Calculated properties

Lu2Co2Ga10H (I4mm), spin-restricted | r2SCAN | volume 16 Å³/atom
lithium hydride (Fm-3m) | HSE06 | calculated least direct gap 3.97 eV
CsSb4O6I (P6/mmm) | HSE06+D3 | volume 23 Å³/atom
MoTcAs (Pnma) | r2SCAN | volume 15 Å³/atom
TiC on 1.8 nm HfO2 and 0.7 nm SiO2, oxygen plane with 2 C and 1 vacant | PBE | threshold voltage 0.111 V | effective work function 4.32 eV | work of separation 5.74 J/m²
SnO, doped with 10^17.4 cm⁻³ Na, grown at 610 °C with anion share 1 | r2SCAN | log10 of the holes per cm³ 19.35 | supersaturation -0.565 eV
Si: the Si(001) surface with 1 B, 1 Cl and 4 H added, structure 146697 | r2SCAN | energy from the start -4.93 eV
Bi3InO6 (Ia-3) | r2SCAN | magnetic moment 0.0 μB/atom
Li4SnSe4 (Pnma) | r2SCAN+rVV10 | magnetic moment 0.0 μB/atom
AgTe (Fm-3m), (211) facet | r2SCAN | work function 5.3 eV
LiSi5BO12 (P1) | r2SCAN | volume 19 Å³/atom
LaSeBr (R-3m) | r2SCAN+rVV10 | formation energy -2.3 eV/atom
FeCuSb (P4/nmm) | r2SCAN | largest atomic moment 2.82 μB | magnetisation 0.63 T | size of the spin polarisation at Fermi level 22 % | lead of parallel spins over the best other order 17 meV per magnetic atom [observed: ordered moment 1.5 μB (for Fe, neutron powder diffraction), saturation moment per atom 0.5667 μB (polycrystal, 2 K, SQUID magnetometry)]
W3ReGeAs5 (Cm) | PBEsol | density 11.68 g/cm³ | states at Fermi level 0.22 per eV per atom
BaTa2O3(AsO4)2 (R-3c) | PBEsol | magnetic moment 0.0 μB/atom
AcMgSi (P4/nmm), (103) facet | r2SCAN | work function 2.7 eV